Computed values

Calculations on MoB3 (space group R-3m) with linear response in r2SCAN yield a dimensionless e-ph coupling constant of 0.41.

Calculations on LiCaRhH6 (space group F-43m) with DFT (r2SCAN) yield a density ρ of 3.05 g/cm3, a formation energy with respect to competing phases of -30 meV per atom and a cohesive energy (E_coh) of 3.14 eV atom⁻¹.

With r2SCAN+rVV10, from the optical spectrum, we obtain for I3LiLu (space group P6_322) a plasma frequency ωp of the free electrons of 2.42 eV.

Calculations on Br2H2Th (space group P-3m1) with r2SCAN's bands and phonons, by Fröhlich's formula yield a Fröhlich coupling constant α of the more strongly coupled carrier (r2SCAN phonons) of 3.1.

Calculations on CSnTi2 MAX phase with DFT (PBEsol) yield a V/N of 15 Å³/atom.

Calculations on Cu3O4V (space group Pmn2_1) with DFT (r2SCAN) yield a V/N of 11 Å³/atom.

Calculations on GaH2NTe4 (space group P1) with HSE06+D3 yield a V/N of 22 Å³/atom.

With hybrid DFT (HSE06), we obtain for BaO3Sb (space group R-3) a calculated bandgap of 1.6 eV. In experiments on BaO3Sb (breathing-distorted cubic perovskite, Fm-3m), the smallest direct gap is 2.54 eV (powder, 300 K, diffuse reflectance spectroscopy).